## niccolite (NiAs), -2% (0001) biaxial strain
PET-OMat-S (machine-learned potential) results
V/N: 14.1 Å3/atom
lab value: unstrained NiAs (P63/mmc): volume 14.07 Å³/atom (diffraction)

## rutile-type RuO₂, uniaxially strained by +1.5% along [110]
GFN1-xTB (tight binding) results
V/N: 10.6 Å3/atom
lab value: unstrained RuO2 (P42/mnm): volume 10.46 Å³/atom (diffraction)

## RbO₃I [R3m, No. 160]
revPBE+D3(BJ) results
V/N: 19.4 Å3/atom
lab value: RbO3I (Pm-3m): volume 18.47 Å³/atom (diffraction)

## LaIn₃ [Pm-3m, No. 221], uniaxially strained by +4.5% along [110]
DFT (PBEsol) results
V/N: 26.6 Å3/atom

## zinc blende GaAs, -1.5% (111) biaxial strain
DFT (PBEsol) results
V/N: 22.2 Å3/atom
lab value: unstrained GaAs (F-43m): volume 22.59 Å³/atom (diffraction)

## HfPdSi [Pnma, No. 62]
DFT (PBEsol) results
V/N: 15.7 Å3/atom
lab value: volume 16.05 Å³/atom (diffraction)

## Cs₂NaVCl₆ [Fm-3m, No. 225]
DFT (PBEsol) results
V/N: 26.8 Å3/atom
lab value: volume 27.72 Å³/atom (296 K, diffraction)

## cubic ZnSe
DFT (PBEsol) results
V/N: 22.4 Å3/atom
lab value: volume 22.55 Å³/atom (diffraction)

## BeZnSeTe [P3m1, No. 156], +0.75% (0001) biaxial strain
DFT (PBEsol) results
V/N: 22.5 Å3/atom

## cubic InP [F-43m, No. 216]
SCAN results
V/N: 25.5 Å3/atom
lab value: volume 25.03 Å³/atom (diffraction)

## CSi₂ [P3m1, No. 156]
DFT (PBE) results
V/N: 12.9 Å3/atom

## calcite CaCO₃ [R-3c, No. 167]
MACE-MPA-0 (machine-learned potential) results
V/N: 12.6 Å3/atom
lab value: volume 12.29 Å³/atom (298 K, diffraction)

## Zr₃NbN₄ [Pm-3m, No. 221]
DFT (PBEsol) results
V/N: 11.5 Å3/atom

## c-BN, -0.5% (001) biaxial strain
MACE-MPA-0 (machine-learned potential) results
V/N: 6.0 Å3/atom
lab value: unstrained BN (F-43m): volume 5.91 Å³/atom (diffraction)

## ZrSi2-type HfSi₂
vdW-DF-cx results
V/N: 16.2 Å3/atom
lab value: volume 16.23 Å³/atom (diffraction)

## CsCl-type IrAl, -0.5% (001) biaxial strain
r2SCAN meta-GGA results
V/N: 13.3 Å3/atom

## anduoite (RuAs₂)
PET-OMat-S+D3(BJ) (machine-learned potential) results
V/N: 16.6 Å3/atom
lab value: volume 16.61 Å³/atom (diffraction)

## AlBPSb [P3m1, No. 156]
PBEsol+D3(BJ) results
V/N: 19.0 Å3/atom

## zinc blende CdSe [F-43m, No. 216], -1.6% (001) biaxial strain
Stillinger-Weber (force field) results
V/N: 27.2 Å3/atom
lab value: unstrained CdSe (P63mc): volume 28.05 Å³/atom (diffraction)

## cubic CsK₂Sb
WC results
V/N: 39.1 Å3/atom

## zinc-blende AlAs [F-43m], -2% uniaxial strain along [111]
DFT (PBEsol) results
V/N: 22.7 Å3/atom
lab value: unstrained AlAs (F-43m): volume 22.67 Å³/atom (diffraction)

## rock salt KF, +1.5% (001) biaxial strain
PET-OMat-S (machine-learned potential) results
V/N: 20.4 Å3/atom
lab value: unstrained KF (Fm-3m): volume 19.11 Å³/atom (diffraction)

## InPS4 [I-4]
r2SCAN meta-GGA results
V/N: 24.9 Å3/atom
lab value: volume 23.87 Å³/atom (diffraction)

## perovskite CsCdF₃, -1% (001) biaxial strain
r2SCAN meta-GGA results
V/N: 17.8 Å3/atom